Computed values

Task: estimate the r2SCAN result for WAlO₄ (space group Cmmm) ((001) in-plane biaxial strain of +1%).
Answer: mean density of states in a window of roughly ±0.2 eV centred on EF 0.166 states/eV per atom, E(ε) − E(0) 3.295 meV/atom and ⟨σ∥⟩ (tension positive) 5.213 GPa

When ZnO (P63mc) is measured, the band gap is 3.44 eV.
Task: estimate the HISS result for rock-salt ZnO (space group Fm-3m).
Answer: theoretical direct band gap 5.107 eV

Task: estimate the r2SCAN result for Mg₃Zn₃SSe₂Te₃ (space group Pm).
Answer: one-third of the trace of the high-frequency dielectric tensor 5.742 and directionally averaged long-wavelength refractive index 2.396

Task: estimate the PET-OMat-S (machine-learned potential) result for Al5P3Sb2 (space group I-4m2) (remark: without LO-TO splitting).
Answer: highest optical phonon frequency at Γ 413 cm-1

Task: estimate the HSEsol result for NbW (space group Cmme) (remark: doubtful: it includes the strain energy of another functional's geometry).
Answer: relative energy vs. the Cmmm polymorph 7.45 meV/atom

Q: What does HSE06+D3(BJ) give for Mg₂SeI₂ (space group P3̄m1)?
A: The theoretical direct band gap is 3.858 eV.

Task: estimate the PET-OMat-S (machine-learned potential) result for BeCdGe₂As₄ (space group I4̄).
Answer: min. optical phonon freq. at Γ (imag. as negative) 65.01 cm-1

Task: estimate the PBEsol result for CoNiCu (space group Imm2).
Answer: magnetic moment per atom 0.76 μB per atom

Q: What does PBEsol give for La₂Y₂Pt₂O (space group I4/mmm) (remark: without LO-TO splitting)?
A: The highest optical phonon frequency at Γ is 360 cm-1.

Q: What does MACE-MPA-0+D3(BJ) (machine-learned potential) give for Se₂S (space group C2) ((010) in-plane biaxial strain of +2.4%)?
A: The volume per atom is 28.3 Å^3/atom.

Task: estimate the r2SCAN+D3(BJ) result for InSCl (space group R3m) (remark: doubtful: two programs disagree under rev-vdW-DF2).
Answer: cell length c 18.54 angstrom

Task: estimate the r2SCAN result for Ga₅AlP₄Sb₂ (space group Pmm2) ((001) in-plane biaxial strain of -1.5%).
Answer: min. optical phonon freq. at Γ (imag. as negative) 51.18 cm-1

In experiments on MgGeN2 (Pna21), the band gap is 4.28 eV (film, optical transmittance).
Task: estimate the HSE06 result for MgGeN2 (space group I-42d) (at 3 GPa).
Answer: theoretical bandgap 4.11 eV

Q: What does PBEsol give for RbLaSTe (space group R3m)?
A: The C13 is 20.55 GPa, the C33 is 49.93 GPa, the C44 is 19.13 GPa, the Poisson's ratio (Hill) is 0.263, the isotropic aggregate VP is 3.523 km/s and the transverse elastic wave velocity in the polycrystal is 1.998 km/s.

Task: estimate the vdW-DF2 result for cubic Mg₂Si.
Answer: min. optical phonon freq. at Γ (imag. as negative) 241.2 cm-1

Task: estimate the PBEsol result for BaRuIn₃ (space group Pm3̄m) (remark: without LO-TO splitting).
Answer: highest optical phonon frequency at Γ 261 cm-1

Task: estimate the PET-OMat-S (machine-learned potential) result for Sr₃CeHg₄ (space group Im3̄m).
Answer: volume per atom 31.3 Å^3/atom

Task: estimate the HSE06 result for SrMgAu₂Zn₂ (space group P3̄m1).
Answer: mean density of states in a window of roughly ±0.2 eV centred on EF 0.370 states/eV per atom

Q: What does PBEsol give for Ga2BNP2 (space group Cm)?
A: The volume per atom is 14.0 Å^3/atom.

Task: estimate the r2SCAN result for Sr₃CaH₈ (space group I4/mmm).
Answer: ΔEf -0.63 eV/atom

Q: What does rMS-RPBEl give for YCr2Ga2C (space group P4/mmm)?
A: The magnetic moment per atom is 0.51 μB per atom.

Task: estimate the TM result for Mg2AgGaTe4 (space group I-42m) (+4.5% uniaxial strain along [001]).
Answer: theoretical bandgap 1.53 eV

Experimentally, unstrained MoP (P-6m2) has a volume of 14.35 Å³/atom (diffraction).
Q: What does PBEsol give for MoP (space group P6̄m2) (+1.6% uniaxial strain parallel to [11̄00])?
A: The volume per atom is 14.3 Å^3/atom.

Task: estimate the r2SCAN result for Pb₄S₂SeTe (space group C2/m) (remark: doubtful).
Answer: electron effective mass m* 0.16 m_e

Task: estimate the HSE06 result for Cu₂Au₂Ag (space group C2/c) ((001) in-plane biaxial strain of +0.75%).
Answer: volume per atom 15.6 Å^3/atom

Q: What does HSE06 give for VS (space group Pnma) ((001) in-plane biaxial strain of +0.5%)?
A: The theoretical bandgap is 0.00 eV.

Task: estimate the MACE-MPA-0 (machine-learned potential) result for Cs₂PbSeSO₈ (space group R3m).
Answer: volume per atom 18.5 Å^3/atom

Q: What does r2SCAN give for InAl₂P₂Sb (space group I4̄m2) (pressurized to 8 GPa) (remark: without LO-TO splitting)?
A: The highest optical phonon frequency at Γ is 456 cm-1.

Q: What does vdW-DF-C09 give for PbS2 (space group Pnnm)?
A: The volume per atom is 27.6 Å^3/atom.

Q: What does HSE06 give for Pt₂Cu₃Ni₃ (space group Fmmm) (remark: doubtful)?
A: The volume per atom is 12.8 Å^3/atom.

Task: estimate the PET-OMat-S (machine-learned potential) result for AgGa₃ (space group P4/mmm).
Answer: volume per atom 18.3 Å^3/atom

In experiments on Pb (Fm-3m), the shear modulus is 5.4 GPa, the Young's modulus is 15.7 GPa (293 K) and the transverse speed of sound is 700 m/s (rolled). In experiments on Pb (fcc, Fm-3m), the Poisson's ratio is 0.44. In experiments on Pb (phase not stated), the longitudinal speed of sound is 2.16 km/s (bulk (plate) velocity, annealed).
Q: What does PET-OMAD-S (machine-learned potential) give for hcp Pb (input structure in space group C2/m)?
A: The Voigt–Reuss–Hill shear modulus is 7.59 GPa, the VRH-averaged elastic modulus E is 21.41 GPa, the structural energy difference ΔE relative to the fcc phase is 6.76 meV/atom, the Poisson's ratio (Hill) is 0.410, the isotropic aggregate VP is 2.083 km/s and the transverse elastic wave velocity in the polycrystal is 0.814 km/s.